We ran PET-MAD-S 1.6 (machine-learned potential) on TaSi in I41md and found that its Hill shear modulus is 99.33 GPa, its E_Hill is 248.4 GPa, its elastic tensor component C11 is 264.6 GPa, its elastic tensor component C12 is 164.8 GPa, its elastic tensor component C13 is 103.9 GPa and its elastic tensor component C33 is 235.7 GPa.
When ordered Sc0.5Ga0.5N in P4/mmm, No. 123 is calculated with LAK, the average volume per atom is 10.8 Å3/atom.
We ran SevenNet-l3i5 (machine-learned potential) on cadmium tin aluminum oxide (CdSnAl4O8) in C2/m, No. 12 and found that its Hill shear modulus is 55.47 GPa, its E_Hill is 149.8 GPa, its ν_VRH is 0.350, its longitudinal wave speed cL in a polycrystal is 7.063 km/s, its polycrystalline transverse sound velocity is 3.393 km/s and its elastic-constant Debye temperature TD is 503.2 K.
When In3PAs2 in C222 is calculated with r2SCAN, the reciprocal of the direction-averaged inverse hole effective mass is 0.072 m₀ and the E − E(C2221 ordering) is 1.153 meV/atom.
We ran PBEsol on GaAl2PAs2 in Cm, No. 8 and found that its longitudinal wave speed cL in a polycrystal is 5.899 km/s, its polycrystalline transverse sound velocity is 3.343 km/s and its elastic-constant Debye temperature TD is 395.1 K.
When YAl3N4 in Pm-3m (on the lattice of YSc3N4) is calculated with HSE06, the theoretical bandgap is 1.40 eV.
We ran r2SCANh on tantalum vanadium oxide (Ta3VO10) in Pm, No. 6 and found that its theoretical direct gap Eg,dir is 2.781 eV.
When Sb2CO5 in Imm2, No. 44 (at 3 GPa) is calculated with LDA, the electron effective mass m* is 0.54 m₀.
We ran PBEsol on Al4P3As in I-42m (-1% biaxial strain in the (001) plane) and found that its average volume per atom is 20.8 Å3/atom.
When cesium copper indium iodide (Cs2CuInI6) in Fm-3m, No. 225 (at 2 GPa) is calculated with PBE (remark: without LO-TO splitting), the highest optical phonon frequency at Γ is 131 cm^-1.
We ran PBE+D3(BJ) on Sn2GeC in Pmm2, No. 25 (remark: doubtful) and found that its density of states N(E) averaged over approximately EF ± 0.2 eV is 0.332 states/eV per atom and its average Fermi velocity is 6.858 10⁵ m/s.
When cadmium mercury zinc sulfide (CdHgZnS3) in P3m1, No. 156 (+2% (0001) biaxial strain) is calculated with GW (G0W0 from PBE), the theoretical direct gap Eg,dir is 0.889 eV.
We ran PBEsol on PbSnSSe in R3m, No. 160 and found that its E_f is -0.50 eV atom⁻¹.
We ran LDA on CuPt-ordered Ga0.5Al0.5As in R3m, No. 160 and found that its electron effective mass m* is 0.06 m₀.
We ran LDA on cesium cerium oxide (CsCeO2) in P4/mmm, No. 123 ([001] axis strained uniaxially by +2%) and found that its lattice constant a is 4.370 angstrom, its cell parameter along the c axis is 4.521 angstrom, its volumetric mass density is 5.866 g cm⁻³, its avg. NN distance rNN is 2.425 angstrom, its shortest Ce nearest-neighbour distance is 2.185 angstrom and its longest Ce–X distance (X = first-shell neighbor) is 2.185 angstrom.
We ran PBE on Sn2CO6 in C2, No. 5 and found that its electron effective mass m* is 0.42 m₀.
When GaIn2P2As in P3m1, No. 156 is calculated with HSE06, the theoretical direct gap Eg,dir is 1.413 eV.
When manganous bromide in P42/mnm, No. 136 is calculated with LDA (remark: not the ground state), the total magnetic moment per atom is 1.67 Bohr magnetons per atom.
We ran PBE on intermetallic WCo7 in Pmm2, No. 25 (+1.5% (100) biaxial strain) and found that its average volume per atom is 11.6 Å3/atom.
When intermetallic TaW in Cmmm, No. 65 ([100] axis strained uniaxially by +3%) is calculated with PET-OMAD-S (machine-learned potential), the average volume per atom is 16.7 Å3/atom.
When Si7C in P-43m, No. 215 (-3% (001) biaxial strain) is calculated with CHGNet 0.3.0 (machine-learned potential), the total energy per atom referenced to zero strain is 7.433 meV/atom and the mean in-plane stress σ∥ (positive = tensile) is -2.068 GPa.
We ran HSE06@PBE on Na2TaNbO6 in R3 and found that its theoretical direct gap Eg,dir is 4.559 eV.
When titanium palladium germanide (TiPdGe) in P-62m, No. 189 (-0.5% (0001) biaxial strain) is calculated with SevenNet-0 (machine-learned potential), the average volume per atom is 15.9 Å3/atom. Experiment gives unstrained TiPdGe (P-62m) a volume of 15.52 Å³/atom (293 K, diffraction).
When a sheet of chromium silicon tritelluride is calculated with PBEsol, the reciprocal of the direction-averaged inverse hole effective mass is 0.262 m₀ and the largest local magnetic moment (spin contribution) is 3.005 μ_B.
When pyrolusite (manganese(IV) oxide) is calculated with PBEsol (remark: not the ground state), the E_f is -1.74 eV atom⁻¹. Experiment gives MnO2 (P42/mnm) a formation enthalpy of -520 kJ/mol (298 K, Kubaschewski thermochemical tables).
When pyrophanite (manganese metatitanate) is calculated with PBEsol, the total magnetic moment per atom is 0.00 Bohr magnetons per atom.
We ran PBEsol on intermetallic Be12Co in I4/mmm, No. 139 (-1% (001) biaxial strain) and found that its lattice constant a is 7.057 angstrom, its cell parameter along the c axis is 4.077 angstrom, its volumetric mass density is 2.733 g cm⁻³, its avg. NN distance rNN is 2.105 angstrom, its shortest Be nearest-neighbour distance is 2.038 angstrom and its longest Be–X distance (X = first-shell neighbor) is 2.564 angstrom. Measurements on unstrained Be12Co (I4/mmm) find a density of 2.493 g/cm³ (X-ray density). Measurements on unstrained Be12Co (ThMn12 type, I4/mmm) find a = 7.237, c = 4.249 Å.
We ran r2SCAN on titanium hafnium silicide (TiHfSi) in P63/mmc, No. 194 (+2.4% (0001) biaxial strain) and found that its theoretical bandgap is 0.00 eV.
We ran PBEsol on magnesium indium vanadium oxide (Mg2InVO6) in Cc, No. 9 (remark: doubtful: it includes the strain energy of another functional's geometry) and found that its E_f is -2.23 eV atom⁻¹.
We ran SevenNet-0 (machine-learned potential) on cesium lead zinc bromide (Cs2PbZnBr6) in P4/mmm, No. 123 (at 1.5 GPa) and found that its average volume per atom is 35.4 Å3/atom.
When InGaPSb in R3m, No. 160 is calculated with PBE (remark: doubtful: the gap is so narrow that the bands may be crossed or inverted), the theoretical direct gap Eg,dir is 0.042 eV.
We ran RPBE on zinc-blende InP in F-43m (-2% uniaxial strain along [111]) and found that its reciprocal of the direction-averaged inverse hole effective mass is 0.112 m₀, its total energy per atom referenced to zero strain is 3.624 meV/atom and its axial stress under uniaxial loading (tensile positive) is -1.989 GPa. Experiment gives unstrained InP (F-43m) a hole mass of 0.6 m_e (300 K).